First-principles data

[revPBE+D3] Ba4Au3Ge20 (Pm-3n): longitudinal wave velocity v_l = 3.77 km s⁻¹, transverse sound speed c_T = 1.93 km s⁻¹, Debye temperature = 224 K; vs experiment: Debye temperature = 251 K (type-I clathrate, diffraction, powder XRD ADPs)
[PET-MAD (a learned potential that was trained on r²SCAN), at its own relaxed structure and not DFT's] B2 ScPt (Pm-3m): V/N = 18 Å3/atom; vs experiment: volume = 17.45 Å³/atom (diffraction)
[revTPSS] B20 CrSi: net magnetic moment μ = 0.3 μB/atom
[PBE0] tetragonal Na3SbS4 (P-421c) (remark: the highest polar mode's): ω_TO(Γ) = 403 1/cm